Benchmark for Pr4N2Se3 (C2/c)

Volume
- measured: 24.10 Å³/atom (diffraction)
- calculated, r2SCAN: 24.81 Å³/atom